Simulation summary

PBE predicts that Hf4C3N [Pm-3m, no. 221] (remark: doubtful: it includes the strain energy of another functional's geometry) has an E_form of -1.2 eV atom⁻¹.

PBE+D3(BJ) predicts that PdPbBi [I4mm] (+1.5% biaxial strain in the (001) plane) has a density of states at the Fermi energy of 0.429 states/eV per atom, a mean carrier speed at the Fermi energy of 8.534 10⁵ m/s, an energy relative to the unstrained structure of 3.578 meV/atom and a mean biaxial stress (tension positive) of 1.562 GPa.

PET-MAD-S 1.6 (machine-learned potential) gives Al2AsSb [P-4m2] (on the lattice of Ga2AsSb) a Voigt–Reuss–Hill shear modulus of 33.37 GPa, a Hill Young's modulus EH of 84.70 GPa, an elastic constant C11 of 111.2 GPa, an elastic constant C12 of 25.40 GPa, an elastic constant C13 of 46.38 GPa and an elastic constant C33 of 91.32 GPa.

AM05 gives wurtzite indium monoantimonide (ε_biax = +2% in the (0001) plane) (remark: without LO-TO splitting) a maximum zone-center phonon frequency (no LO-TO splitting) of 169 1/cm. When unstrained InSb (zinc blende, F-43m) is measured, the highest zone-centre phonon is 180 cm⁻¹ (Raman spectroscopy).

PBE gives AlGaN2 [P3m1, no. 156] (ε_biax = -2.4% in the (0001) plane) a relative change in the (0001) interplanar spacing of 1.132 %.

r²SCAN gives V2CuAs2O10 [P21/c, no. 14] a magnetization M of 0.1 μB per atom.

MACE-MPA-0 (machine-learned potential) predicts that InScSe3 [P63/mmc] has a volume per atom of 27 Å^3/atom.

GW (G0W0@PBE) gives α-beryllium monoxide ([11-20] axis strained uniaxially by +3%) a calculated minimum direct energy gap of 10.11 eV. As measured, unstrained BeO (wurtzite, P63mc) has a band gap of 10.6 eV.

r²SCAN predicts that Ga3As2Sb [I-4m2, no. 119] has a calculated minimum direct energy gap of 0.458 eV.

PBEsol predicts that WTi3Si4 [Pmmm, no. 47] has a density of states within about 0.2 eV of the Fermi energy of 0.586 states/eV per atom.

Stillinger-Weber (force field) gives Zn3SSe2 [P3m1] (+1% uniaxial strain along [1-100]) an energy relative to the unstrained structure of 0.556 meV/atom and an axial stress under uniaxial loading (tensile positive) of 0.769 GPa.

PBEsol gives silicon diphosphate [P63/m, no. 176] (initialized in the P63 phase) a relative energy E_rel (reference: P63/m structure) of 0.02 meV/atom.

PBE+D3 gives Sn3Mg [P63/mmc, no. 194] (remark: doubtful: the k-mesh, or the interpolation on it, may be too coarse) a density of states within about 0.2 eV of the Fermi energy of 0.551 states/eV per atom.

WC predicts that HfMoCo2Si2 [Pmc21] (+1.5% biaxial strain in the (001) plane, other dimensions held) has a density of states within about 0.4 eV of the Fermi energy of 0.624 states/eV per atom.

WC gives a sheet of ZrSnS4 (+1% biaxial strain in its plane) a CBM depth below vacuum of 6.3 eV.

PET-OMat-S (machine-learned potential) gives Al5P4Bi [I-4, no. 82] a volume per atom of 23 Å^3/atom.

AM05 gives TaSiC2 [P3m1, no. 156] a density of states within about 0.4 eV of the Fermi energy of 0.221 states/eV per atom.

LDA predicts that molybdenum mononitride [P-62m, no. 189] has a density of states within about 0.2 eV of the Fermi energy of 0.814 states/eV per atom.

PBE predicts that face-centered cubic iridium has a density of states within about 0.2 eV of the Fermi energy of 0.950 states/eV per atom and a mean carrier speed at the Fermi energy of 7.654 10⁵ m/s.

r²SCAN predicts that Li6SbFe5O12 [C2, no. 5] has a magnetization M of 0.2 μB per atom.

HSE06 predicts that FeSO4 [Cmcm] has a largest local magnetic moment (spin contribution) of 3.444 μB. In the lab, FeSO4 (Cmcm) shows an ordered moment of 4.1 μB (CrVO4 type, for Fe).

PBEsol gives Cu2BiGaO4 [P-3m1] (remark: without LO-TO splitting) a maximum zone-center phonon frequency (no LO-TO splitting) of 690 1/cm.

HSE06@PBE gives ZrHfSe4 [P-3m1, no. 164] (ε_biax = +2.25% in the (0001) plane) a calculated minimum direct energy gap of 1.840 eV.

GFN1-xTB (tight binding) predicts that SnSi4C5 [R3m, no. 160] has a CBM effective mass of 0.60 m0.